Calculated properties

Calculations on the cesium potassium chloride CsKCl$_{2}$ [R-3m, rhombohedral] (+1% equibiaxial strain in (0001), other strain components zero) with DFT (PBEsol) yield a static k value of 6.0.
Calculations on 3R-WS2 [R3m] (-0.75% biaxial strain in the (0001) plane) with PBE+D3(BJ) yield an electron effective mass of 0.50 m₀.
With DFT (PBE), we obtain for Sr2HfMnO6 [P4/mmm] (-2% uniaxial strain along [001]) (remark: not the ground state) a largest on-site spin moment of 2.724 μB, a total energy per atom referenced to zero strain of 5.186 meV per atom and a uniaxial stress (tension positive) of -6.536 GPa.
With DFT (PBE), we obtain for a two-dimensional structure of S1 Se1 Sn1 (biaxial strain ε$_{∥}$ = +0.8%) a minimum optical phonon frequency ω$_{min}$ at the Γ point (imaginary modes negative) of 125.8 cm⁻¹.
Calculations on the Pt-Pd compound Pt$_{3}$Pd [Cmmm, orthorhombic] (uniaxial strain ε = +1% along [100]) with CHGNet 0.3.0 (machine-learned potential) yield a total energy per atom referenced to zero strain of 0.375 meV per atom and a uniaxial stress (tension positive) of 0.700 GPa.
Calculations on WSe3 [Pm-3m] with DFT-LDA yield a C$_{44}$ of 15.59 GPa, a Hill-averaged Poisson ratio of 0.335, an isotropic aggregate V$_{P}$ of 4.659 km s⁻¹, a transverse wave speed c$_{T}$ in a polycrystalline solid of 2.320 km s⁻¹ and a Debye temperature (elastic) of 253.8 K.
With DFT (PBE), we obtain for the niobium phosphide NbP [I4$_{1}$md, tetragonal] a bulk modulus B$_{0}$ of 188 GPa. Measurements on NbP (I41md) find a bulk modulus of 207 GPa (synchrotron XRD in a diamond anvil cell).
Calculations on Ba3ZnMnO6 [R-3c] with PBE+U yield a cell volume per atom of 15.3 Å^3/atom.
Calculations on B2 Cd1 Hf1 O6 [R-3, rhombohedral] (+2.4% (0001) biaxial strain) with MACE-MPA-0 (machine-learned potential) yield a total energy per atom referenced to zero strain of 10.93 meV per atom and a half-trace of the in-plane stress tensor (compression negative) of 6.445 GPa.
Calculations on As5 Ga6 P1 [P3m1, trigonal] with DFT (r2SCAN) yield a length of lattice vector a of 3.968 angstrom, a cell length c of 19.64 angstrom, a D$_{calc}$ of 5.109 g/cm^3, an average nearest-neighbour interatomic distance of 2.427 angstrom, a min. As–1NN distance of 2.440 angstrom and a maximum distance from As to its first-shell neighbors of 2.464 angstrom.
Calculations on the tantalum niobium oxide TaNbO$_{4}$ [Cmmm, orthorhombic] with PET-OMat-S (machine-learned potential) yield a minimum optical phonon frequency ω$_{min}$ at the Γ point (imaginary modes negative) of 93.48 cm⁻¹.
Calculations on hexagonal La$_{2}$O$_{3}$ [P-3m1, trigonal] (under +4.5% shear between [1-100] and [11-20]) with DFT (PBEsol) (remark: without LO-TO splitting) yield a maximum zone-center phonon frequency (no LO-TO splitting) of 440 cm⁻¹. Measurements on unstrained La2O3 (P-3m1) find a highest zone-centre phonon of 408 cm⁻¹ (single crystal, Raman spectroscopy).
Calculations on a two-dimensional structure of Ni1 P1 S3 (biaxial strain ε$_{∥}$ = +1.5%) with DFT-LDA (remark: doubtful) yield a vacuum work function of 5.28 eV.
Calculations on NbWS3Se [P3m1] (+2% uniaxial strain along [11-20], other dimensions held) with PBE+D3(BJ) yield an average nearest-neighbour interatomic distance of 2.457 angstrom, a min. Nb–1NN distance of 2.458 angstrom and a maximum distance from Nb to its first-shell neighbors of 2.470 angstrom.
With LAK, we obtain for LiMnNbO4 [P4322] a net magnetization of 0.71 μB per atom.
With MACE-MPA-0 (machine-learned potential), we obtain for the Fe-Pt-Mn compound Fe$_{2}$Pt$_{3}$Mn$_{3}$ [P4mm, tetragonal] (remark: without LO-TO splitting) a maximum zone-center phonon frequency (no LO-TO splitting) of 205 cm⁻¹.
With PET-OMAD-S (machine-learned potential), we obtain for Hf1 Se4 Si1 [Cmmm, orthorhombic] an E$_{f}$ of -0.63 eV per atom.
With DFT (PBE), we obtain for the lead tin ruthenium oxide Pb$_{3}$SnRu$_{2}$O$_{9}$ [P4/mmm, tetragonal] (+1% (110) biaxial strain) a net magnetization of 0.26 μB per atom.
With DFT (PBE), we obtain for Al1 Ga2 N2 Sb1 [P3m1, trigonal] a density of states N(E) averaged over approximately E$_{F}$ ± 0.2 eV of 0.191 states/eV per atom, a C$_{11}$ of 181.6 GPa, a C$_{12}$ of 86.25 GPa, a C$_{13}$ of 1.93 GPa, a C$_{33}$ of 17.45 GPa and a C$_{44}$ of -5.08 GPa.
With PBEsol+D3(BJ), we obtain for a two-dimensional structure of tin sulfide SnS$_{2}$ (biaxial strain ε$_{∥}$ = +1.5%) an electron effective mass of 0.36 m₀.
Calculations on the hafnium zirconium oxide HfZrO$_{4}$ [Pmmn, orthorhombic] (P = 8 GPa) with HSE06@PBE yield a computed direct gap E$_{g}$,dir of 6.320 eV.
Calculations on Ge7 Si1 [Cm, monoclinic] with DFT (PBEsol) yield a cell volume per atom of 22.4 Å^3/atom.
Calculations on the iridium platinum palladium silicide Ir$_{2}$PtPdSi$_{4}$ [Pm, monoclinic] with DFT (r2SCAN) yield an E$_{f}$ of -0.73 eV per atom.
With MACE-MPA-0 (machine-learned potential), we obtain for C1 N2 Sr1 [R-3m, rhombohedral] (cell parameters taken from CaCN$_{2}$) a minimum optical phonon frequency ω$_{min}$ at the Γ point (imaginary modes negative) of 253.5 cm⁻¹.
Calculations on Ge1 Sn1 Te2 [Pmn2$_{1}$, orthorhombic] with rVV10 yield a D$_{calc}$ of 5.799 g/cm^3, an average nearest-neighbour interatomic distance of 2.912 angstrom, a length of lattice vector a of 4.397 angstrom, a unit-cell parameter b of 12.24 angstrom, a cell length c of 4.753 angstrom and a ⟨d⟩ from the Te site to its 3 NNs of 2.943 angstrom.
Calculations on a two-dimensional structure of indium gallium sulfide In$_{5}$GaS$_{6}$ (cell parameters taken from In$_{5}$GaSe$_{6}$) with HSE06@PBE yield a conduction band minimum below the vacuum level of 4.75 eV.
Calculations on the La-Ni-Cd compound LaNi$_{2}$Cd$_{4}$ [P4$_{2}$/mnm, tetragonal] with DFT (PBE) yield a cell volume per atom of 20.4 Å^3/atom.
With MACE-MPA-0+D3(BJ) (machine-learned potential), we obtain for ordered Al0.5In0.5GaO3 [#146] a G$_{VRH}$ of 87.40 GPa, a Young's modulus (Voigt–Reuss–Hill average) of 228.4 GPa, a C$_{11}$ of 347.8 GPa, a C$_{12}$ of 159.9 GPa, a C$_{13}$ of 118.3 GPa and a C$_{33}$ of 297.3 GPa.
Calculations on NiCdIn8 [C222] with PET-OMat-S (machine-learned potential) yield a minimum optical phonon frequency ω$_{min}$ at the Γ point (imaginary modes negative) of 17.84 cm⁻¹.
With RPBE, we obtain for a two-dimensional structure of tin molybdenum sulfide SnMoS$_{4}$ a density of states N(E) averaged over approximately E$_{F}$ ± 0.2 eV of 0.377 states/eV per atom.
Calculations on C1 Cr2 Hf1 N2 [I4/mmm, tetragonal] with MACE-MPA-0 (machine-learned potential) (remark: not the ground state) yield an E$_{f}$ of -0.56 eV per atom.
Calculations on the iron oxide Fe$_{3}$O$_{4}$ [Fd-3m, cubic] (-0.8% (110) biaxial strain) with DFT (PBEsol) (remark: not the ground state) yield a D$_{calc}$ of 5.890 g/cm^3, an average nearest-neighbour interatomic distance of 1.909 angstrom, a min. O–1NN distance of 1.901 angstrom, a maximum distance from O to its first-shell neighbors of 1.927 angstrom and a lattice strain Δd/d$_{0}$ of the (110) planes of 1.246 %. In experiments on unstrained Fe3O4 (Fd-3m), the density is 5.18 g/cm³ (298 K).